Calculated properties

crystal, space group, system, functional, remark, result, experiment
cubic SnAuLu, F-43m, -, DFT-r2SCAN, without LO-TO splitting, top optical phonon 142 cm⁻¹, -
tetragonal AlFeLa₂O₆, P4/mmm, -, PET-OMat-S (machine-learned potential), -, bulk modulus 128 GPa, -
zinc-blende CdTe, F-43m, +1% uniaxial strain along [001], Stillinger-Weber (force field), -, volume 34.6 Å³ per atom, unstrained CdTe (F-43m): volume 34.01 Å³/atom (diffraction)
orthorhombic Ni₅FeMn₂, Pmmm, -, DFT-PBEsol, -, density of states within about 0.2 eV of the Fermi level 1.101 states/eV per atom; spin polarisation near the Fermi level 22.24 %; largest spin moment on one atom 2.830 μB, -
rhombohedral Al₅P₂As₂Sb, R3m, -, LAK, -, mean electron mass 0.37 electron masses, -
trigonal Ga₄Te₂SeS, P3m1, -, GW (G0W0 from PBEsol), -, theoretical band gap 0.40 eV, -
tetragonal Y₂MgGeO₆, P4/mmm, same cell size and shape as MgLa₂GeO₆, DFT-PBEsol, -, mean distance to the nearest neighbour 2.028 Å; mean distance from the Y site to its 12 nearest neighbours 2.735 Å, -
CuPt-ordered InGaSb2, R3m, +1% biaxial strain in the (0001) plane, PET-OMat-S (machine-learned potential), -, "energy relative to the unstrained cell 1.826 meV/atom; mean in-plane stress, positive in tension 0.837 GPa", -
LiCuO, I4/mmm, +2.25% shear strain between [110] and [001], DFT-PBE, -, hole mass (harmonic mean over directions) 3.129 m_e; energy relative to the unstrained cell 0.439 meV/atom; shear stress 0.523 GPa, -
orthorhombic SnGe₃O₈, Immm, +1.2% [010] uniaxial strain, rigid-ion Morse (force field), -, "energy relative to the unstrained cell 1.746 meV/atom; uniaxial stress, positive in tension 4.591 GPa", -
FeSi-type ruthenium monosilicide, -, -, PET-OMAD-S (machine-learned potential), -, volume 12.9 Å³ per atom, -
orthorhombic barium stannate, Imma, +0.8% [001] uniaxial strain, rigid-ion Morse (force field), doubtful, "energy relative to the unstrained cell 0.655 meV/atom; uniaxial stress, positive in tension 1.834 GPa", -
ReMoO6, Pmm2, -, SevenNet-l3i5 (machine-learned potential), without LO-TO splitting, top optical phonon 801 cm⁻¹, -
orthorhombic Zr₂PbCaO₆, Pmm2, -, DFT-r2SCAN, doubtful, hole mass (harmonic mean over directions) 2.325 m_e, -
beta-silicon nitride, P6₃/m, -, DFT-PBEsol, -, lattice constant a 7.627 Å; lattice constant c 2.911 Å; density 3.177 g/cm³; mean distance to the nearest neighbour 1.737 Å, "a = 7.602, c = 2.906 Å (150 K, diffraction), density 3.19 g/cm³ (β, x-ray diffraction)"
cubic CdMgLi₂, Fm-3m, -, DFT-PBEsol, -, density of states within about 0.2 eV of the Fermi level 0.342 states/eV per atom; mean Fermi velocity 9.994 10⁵ m/s, -
monoclinic Ni₄Ti₄GeSi₃, Pm, -, DFT (LDA), -, density of states within about 0.4 eV of the Fermi level 0.540 states/eV per atom, -
ZnO, F-43m, -, GW (G0W0 from PBE), -, theoretical band gap 1.57 eV, band gap 3.27 eV (zinc blende)
LiI, Fm-3m, "-3% biaxial strain in the (001) plane, other dimensions held", DFT-PBEsol, -, lowest optical phonon at the zone centre (negative if imaginary) 148.5 cm⁻¹; mean electronic relative permittivity 4.534; long-wavelength refractive index (mean over directions) 2.129; birefringence (extraordinary less ordinary index) 0.009, "unstrained LiI (Fm-3m): electronic permittivity 3.8 (tabulated), refractive index 1.96 (at 470 nm, Eu-activated)"
HfVW, Imma, -, revPBE, -, density of states within about 0.2 eV of the Fermi level 1.245 states/eV per atom, -
InGaSb2N4, Pm, -, DFT-PBEsol, -, theoretical band gap 0.00 eV, -
hexagonal silicon carbide, P6₃/mmc, -, WC, -, density of states within about 0.2 eV of the Fermi level 0.119 states/eV per atom; energy relative to the Pm structure -88.07 meV/atom, -
trigonal Mo₂SSe₃, P3m1, -, r²SCAN+rVV10, -, theoretical smallest direct gap 1.206 eV, -
hexagonal silica, P6₂22, -, DFT (LDA), -, theoretical smallest direct gap 5.796 eV, "SiO2 (P42/mnm): optical gap 8.75 eV (single crystal, 290 K, optical absorption threshold)"
Ti2ZrSnO8, I-4, +2.4% uniaxial strain along [001], PET-OMAD-S+D3(BJ) (machine-learned potential), -, "energy relative to the unstrained cell 3.919 meV/atom; uniaxial stress, positive in tension 4.839 GPa", -
rhombohedral Sn₃Ge₇, R3m, +2.25% (0001) biaxial strain, DFT-PBEsol, -, theoretical band gap 0.00 eV, -
LaTiNO2, Pmma, -, DFT-r2SCAN, -, energy of formation -3.02 eV per atom, -
rhombohedral GaIn, R-3m, -, SevenNet-0 (machine-learned potential), -, energy of formation 0.06 eV per atom, -
LaAg, Pm-3m, -, DFT (LDA), without LO-TO splitting, top optical phonon 108 cm⁻¹, -
rhombohedral thallium arsenic selenide, R3m, +1% (10-10) biaxial strain, DFT-PBE, -, lattice constant c 7.349 Å; density 6.928 g/cm³; mean distance to the nearest neighbour 2.745 Å; shortest distance from Se to its first shell of neighbours 2.428 Å; longest distance from Se to its first shell of neighbours 2.431 Å; strain normal to the (10-10) plane -1.307 %, "unstrained Tl3AsSe3 (R3m): a = 9.8, c = 7.08 Å, density 7.83 g/cm³"
monoclinic zinc metasilicate, C2/m, +3% [010] uniaxial strain, LAK, -, mean electron mass 0.33 electron masses, -
monoclinic In₂B₂P₃As, Pm, -, r²SCAN+D3(BJ), doubtful: it includes the strain energy of another functional's geometry, energy of formation 0.14 eV per atom, -